PBE0@PBE run on monoclinic K₂MgHfO₄ (C2/m) finished: calculated smallest direct gap = 6.415 eV
PET-OMat-S (machine-learned potential) run on WVS₂Se₂, 2D slab finished: enthalpy of formation = -0.75 eV/atom
LDA (VWN) run on W2SbP2 (P63/mmc) finished: density of states within about 0.2 eV of the Fermi energy = 0.690 states/eV per atom
AM05 run on MgHg3Ge2Se8 (C2) finished: calculated electronic band gap = 0.48 eV
PBE+D3(BJ) run on 4H-SnS2 (P63mc), -1.6% biaxial strain in the (0001) plane finished: static dielectric constant = 14.4 [lab value: unstrained SnS2 (P-3m1): static permittivity = 6.2 (along c, infrared reflectivity)]
PET-OMAD-S (machine-learned potential) run on trigonal AlGa₃N₄ (P3m1) finished: cell volume per atom = 11.2 Å3/atom
PET-OMat-S (machine-learned potential) run on Nb6TlIn (Pm-3) (remark: without LO-TO splitting) finished: maximum zone-center phonon frequency (no LO-TO splitting) = 184 cm-1
DFT-PBEsol run on tetragonal NiRhAl₂ (P4/mmm) finished: density of states within about 0.2 eV of the Fermi energy = 0.414 states/eV per atom, Fermi velocity averaged over the Fermi surface = 4.836 10⁵ m/s, G_VRH = 85.83 GPa, Hill Young's modulus EH = 223.9 GPa, elastic stiffness c11 = 265.6 GPa, elastic stiffness c12 = 146.3 GPa
DFT-PBE run on tetragonal CrMn₂GaN (P4/mmm) finished: density of states within about 0.2 eV of the Fermi energy = 0.880 states/eV per atom, electron spin polarization in an energy window around EF = -11.40 %, maximum local spin moment = 1.965 μB
DFT-PBE run on Pb2ZnCl6 (I4/mmm) finished: hole eff. mass (directional harmonic avg.) = 0.890 m0
RPBE run on Zr2CN (R-3m) finished: density of states within about 0.4 eV of the Fermi energy = 0.257 states/eV per atom
DFT-r2SCAN run on CuPt-ordered In₂PAs, -1% [0001] uniaxial strain (remark: without LO-TO splitting) finished: maximum zone-center phonon frequency (no LO-TO splitting) = 309 cm-1
DFT-r2SCAN run on monoclinic Cu₂InGaO₄ (C2/m), under 2.5 GPa finished: cell volume per atom = 12.1 Å3/atom
SevenNet-0 (machine-learned potential) run on rhombohedral CdIn₄As₄S (R3m), under biaxial strain of +1.5% in the (10-10) plane finished: strain energy Es = 2.528 meV/atom, average in-plane stress (tensile positive) = 0.924 GPa
PET-OMat-S (machine-learned potential) run on trigonal WGeC₂ (P3m1) finished: G_VRH = 68.05 GPa, Hill Young's modulus EH = 181.9 GPa, elastic stiffness c11 = 284.9 GPa, elastic stiffness c12 = 135.1 GPa, elastic stiffness c13 = 112.2 GPa, elastic stiffness c33 = 393.0 GPa
DFT-PBE run on hexagonal lanthanum(III) oxide (remark: without LO-TO splitting) finished: maximum zone-center phonon frequency (no LO-TO splitting) = 426 cm-1 [lab value: highest zone-centre phonon = 408 cm⁻¹ (single crystal, Raman spectroscopy)]